Calculated properties

Formula  Symmetry  Case  Theory  Volume [Å³/atom]  expt.
TlCdFCl2  P21/m  -  rVV10  24.7  -
BiNbO4  C2/c  -2% biaxial strain in the (001) plane  LC-ωPBE  12.7  unstrained BiNbO4 (P-1): volume 13.55 Å³/atom (diffraction)